DFT results

Within DFT (LDA), orthorhombic VNbO4 (space group Cmmm) is found to have a magnetic moment of 0.29 Bohr magnetons per atom. trigonal Zr2SSe3 (space group P-3m1) (P-3m1 order with 25% unlike pairs) was studied in rev-vdW-DF2, where its volume equals 24.6 A^3/atom. cubic SnGe (space group F-43m) was studied in DFT-r2SCAN, where its volume equals 28.8 A^3/atom. trigonal Ti2VCN2 (space group P-3m1) was studied in DFT-PBE (remark: doubtful), where its length of lattice vector a equals 2.994 Å, its cell parameter along the c axis equals 7.325 Å, its ρ equals 5.453 g cm⁻³ and its mean nearest-neighbour (NN) spacing equals 2.109 Å. Within DFT-r2SCAN, tetragonal Pb2SnGe (space group P-4m2) is found to have a ρ of 7.134 g cm⁻³, a mean nearest-neighbour (NN) spacing of 2.810 Å, a length of lattice vector a of 4.632 Å, a cell parameter along the c axis of 6.570 Å and a ⟨d⟩ from the Pb site to its 4 NNs of 2.841 Å. Within PBE+D3(BJ), rock-salt lithium chloride (space group Fm-3m) (+2% biaxial strain in the (001) plane) is found to have a wavenumber of the lowest-lying optical phonon at the Brillouin zone centre (negative if imaginary) of 174.4 cm-1. monoclinic HfTaVSi6 (space group P2) was studied in DFT-PBEsol, where its density of states N(E) averaged over approximately EF ± 0.2 eV equals 0.268 states/eV per atom. Within SCAN, TiSi2-type titanium digermanide (remark: doubtful: it includes the strain energy of another functional's geometry) is found to have a formation energy from the elements of -0.47 eV/atom. RuAl2 (space group P-3m1) (on the lattice of CoAl2) was studied in rVV10, where its density of states N(E) averaged over approximately EF ± 0.2 eV equals 0.625 states/eV per atom and its Fermi-surface average of vF equals 4.839 10⁵ m/s. In experiments on ZrN (Fm-3m), the density is 7.09 g/cm³ (cubic, 298 K) and a = 4.575 Å. Within DFT (LDA), rock-salt zirconium mononitride (space group Fm-3m) is found to have a ρ of 7.541 g cm⁻³, a mean nearest-neighbour (NN) spacing of 2.263 Å, a length of lattice vector a of 4.526 Å and a ⟨d⟩ from the Zr site to its 6 NNs of 2.263 Å. PbCd2F6 (space group I4/mmm) (-1.5% biaxial strain in the (001) plane) was studied in DFT-PBE, where its length of lattice vector a equals 3.903 Å, its cell parameter along the c axis equals 17.34 Å, its ρ equals 6.867 g cm⁻³, its mean nearest-neighbour (NN) spacing equals 2.397 Å, its smallest first-neighbour distance of lead equals 2.529 Å and its maximum distance from Pb to its first-shell neighbors equals 2.529 Å. Within DFT (LDA), rhombohedral Al2SeS (space group R3m) is found to have a theoretical band gap Eg of 1.12 eV. monoclinic Ru4GeSi3 (space group P21) (at 10 GPa) was studied in DFT-HSE06 (remark: doubtful: the step to a band edge, which was taken from another method's bands, may not hold here), where its theoretical band gap Eg equals 0.64 eV. When NaBr (Fm-3m) is measured, the volume is 26.64 Å³/atom (diffraction). Within DFT-r2SCAN, hexagonal NaBr (sodium bromide) (space group P63/mmc) (started as P-62m) is found to have a volume of 26.8 A^3/atom. monoclinic ZrPtS4 (space group P2/m) was studied in PET-OMat-S+D3(BJ) (machine-learned potential), where its volume equals 19.9 A^3/atom. C54 titanium disilicide (space group Fddd) (+2.25% biaxial strain in the (001) plane) was studied in DFT (LDA), where its density of states N(E) averaged over approximately EF ± 0.2 eV equals 0.375 states/eV per atom. Measurements on ScIr2 (Fd-3m) find a volume of 16.53 Å³/atom (diffraction). C15 ScIr2 (space group Fd-3m) was studied in DFT-PBE, where its volume equals 16.9 A^3/atom. trigonal HfGeSn3S5Se5 (space group P3m1) was studied in PET-OMat-S+D3(BJ) (machine-learned potential), where its bulk modulus B0 equals 36 GPa. nitratine (NaNO3) (space group R-3c) (-0.75% biaxial strain in the (0001) plane) was studied in DFT-PBEsol, where its energy relative to the unstrained structure equals 0.417 meV/atom and its average in-plane stress (tensile positive) equals -0.486 GPa. hexagonal K5AgS3 (space group P-62m) (+1.5% biaxial strain in the (0001) plane) was studied in DFT (LDA), where its energy relative to the unstrained structure equals 3.015 meV/atom and its average in-plane stress (tensile positive) equals 1.034 GPa. Within DFT-PBEsol, ScTaNb2Mn2 (space group Imm2) (-1% biaxial strain in the (001) plane) is found to have a maximum distance from Nb to its first-shell neighbors of 3.018 Å and a relative change in the (001) interplanar spacing of 1.300 %. tetragonal Pb2HfTiO6 (space group I4mm) (+2% biaxial strain in the (100) plane, other dimensions held) was studied in RPBE, where its directionally averaged hole effective mass (harmonic mean) equals 0.576 m₀. As measured, unstrained Ta2NiS5 (orthorhombic layered, Cmcm) has a highest zone-centre phonon of 392.6 cm⁻¹ (single crystal, Raman spectroscopy). orthorhombic Ta2NiS5 (tantalum nickel sulfide) (space group Cmcm) (+1% biaxial strain in the (010) plane) was studied in PBE+D3(BJ) (remark: without LO-TO splitting), where its highest phonon wavenumber at q = 0 (without LO–TO splitting) equals 394 cm-1. Within DFT-PBE, B2 CoGa (+1.6% uniaxial strain along [111], other dimensions held) is found to have a theoretical band gap Eg of 0.00 eV. monoclinic YLuSi2O7 (space group C2) was studied in DFT-PBE, where its formation energy from the elements equals -3.17 eV/atom. tetragonal Ba2TiTe4 (space group I4/mmm) was studied in WC (remark: doubtful), where its density of states N(E) averaged over approximately EF ± 0.2 eV equals 0.189 states/eV per atom. cubic AuPd3 (space group Pm-3m) (on the lattice of AuAg3) was studied in DFT-PBEsol, where its density of states N(E) averaged over approximately EF ± 0.2 eV equals 1.392 states/eV per atom. In the lab, CaH2 (orthorhombic, Pnma) shows a formation enthalpy of -188.7 kJ/mol (298 K). CaH2 (space group P42/mnm) was studied in PET-OMat-S (machine-learned potential), where its formation energy from the elements equals -0.47 eV/atom. Within PET-OMat-S (machine-learned potential), tetragonal NaAlSi (space group P4/nmm) (+0.75% biaxial strain in the (001) plane) is found to have an energy relative to the unstrained structure of 0.670 meV/atom and an average in-plane stress (tensile positive) of 0.671 GPa. hexagonal AlB7N8 (space group P-6m2) was studied in r2SCAN+D3(BJ), where its volume equals 9.8 A^3/atom. Within DFT-PBEsol, YCrGe3 (space group P63/mmc) (spins ferromagnetic) is found to have a length of lattice vector a of 6.005 Å, a cell parameter along the c axis of 5.582 Å, a ρ of 6.836 g cm⁻³ and a mean nearest-neighbour (NN) spacing of 2.556 Å. Within SevenNet-0 (machine-learned potential), rhombohedral Sr3CaSi8 (space group R32) is found to have a formation energy from the elements of -0.37 eV/atom.